According to HSE06, Li4ZrTiN4 (P2) has a theoretical smallest direct band-gap energy Eg,dir of 2.94 eV, a calculated density of 3.94 g/cm3 and an E_compound − E_competing phases of 32 meV atom⁻¹.
At the r²SCAN level, hexagonal Co₃Ta₃B₂P (P-62m) shows an E_form of -0.6 eV atom⁻¹.
In the lab, Lu2CaS4 (Pnma) shows a volume of 22.62 Å³/atom (diffraction). At the HSE06 level, orthorhombic Lu₂CaS₄ (Pnma) shows an average volume per atom of 24 Å³/atom.
At the r²SCAN level, cubic OsCaCs₂H₆ (Fm-3m) shows a calculated density of 5.49 g/cm3 and a cohesion energy of 2.76 eV atom⁻¹.
At the the filling of voids (a learned potential's choice of filling) level, orthorhombic Cu₅YO₈Cl (Immm) (element: Li) shows a number of Li atoms inserted per formula unit of 1.
According to r²SCAN, tetragonal Fe₂O₅As (I4₁md) has an E_form of -1.5 eV atom⁻¹.
As measured, InN (P63mc) has a volume of 15.39 Å³/atom (diffraction). According to r²SCAN, zinc-blende InN has an average volume per atom of 16 Å³/atom.
According to PBE, hexagonal TbB₃O₆ (P6₃) has a calculated density of 5.45 g/cm3.